DFT results

r2SCAN meta-GGA gives LuCm3V4O16 (C222) an atomic volume of 14 A^3/atom.
r2SCAN+rVV10 gives Tb4OsCl4 (C2/c) an atomic volume of 26 A^3/atom.
r2SCAN meta-GGA gives CsPaUO6 (Imma) an atomic volume of 20 A^3/atom.
r2SCAN+rVV10 predicts that Tl3Bi2MnSe6 (C2/m) has an atomic volume of 27 A^3/atom.
r2SCAN meta-GGA gives Zr2NiPdAu2In2 (P-4m2) an atomic volume of 18 A^3/atom.
r2SCAN meta-GGA predicts that Sr11Ir4O24 (I41/a) has an atomic volume of 14 A^3/atom.
r2SCAN+rVV10 predicts that Ba3 S7 Sb2 (C2/c) has an atomic volume of 29 A^3/atom.
r2SCAN meta-GGA gives Pt4 Yb3 (R-3) an atomic volume of 20 A^3/atom. In the lab, Pt4 Yb3 (R-3) shows a volume of 19.28 Å³/atom (diffraction).
r2SCAN meta-GGA predicts that YMg6Zn2 (P4/mmm) has an atomic volume of 22 A^3/atom.
r2SCAN meta-GGA gives Li1 N4 Sr2 Tc1 (P2_1/m) an atomic volume of 15 A^3/atom.
r2SCAN meta-GGA gives B7 Tb3 W1 (Cmcm) an atomic volume of 12 A^3/atom.
r2SCAN meta-GGA gives Ag2 As3 Se6 (C2/m) an atomic volume of 22 A^3/atom.
r2SCAN meta-GGA gives Cu1 P2 Ti1 (P4/nmm) an atomic volume of 14 A^3/atom.
r2SCAN meta-GGA predicts that NaAg(NO2)2 (silver sodium nitrite) (Fdd2) has an atomic volume of 14 A^3/atom. Experiment gives it a volume of 14.39 Å³/atom (diffraction).
r2SCAN+rVV10 gives Ce1 Cs4 Np3 Se8 (R-3m) an atomic volume of 34 A^3/atom.
r2SCAN+rVV10 gives C24H26N4O14Zn (P-1) an atomic volume of 9 A^3/atom.
r2SCAN meta-GGA predicts that Mo1 Pt1 Rh2 (Amm2) has an atomic volume of 14 A^3/atom.
r2SCAN meta-GGA gives Hf4Co3Al16 (P4/mmm) an atomic volume of 16 A^3/atom.
r2SCAN+rVV10 predicts that Tl3PaBr7 (Cm) has an atomic volume of 35 A^3/atom.
r2SCAN+U gives AgNi(O2)2 (P-1) an atomic volume of 11 A^3/atom.
r2SCAN meta-GGA predicts that Al9 Pd4 Y11 (Cmmm) has an atomic volume of 23 A^3/atom.
r2SCAN meta-GGA gives Er1 Na1 O2 (R-3m) an atomic volume of 13 A^3/atom. When Er1 Na1 O2 (R-3m) is measured, the volume is 13.72 Å³/atom (diffraction).
r2SCAN meta-GGA gives TiNi15Si4 (P4/mmm) an atomic volume of 11 A^3/atom.
r2SCAN meta-GGA gives Ag2 Cs1 F6 Ga1 (R-3) an atomic volume of 17 A^3/atom.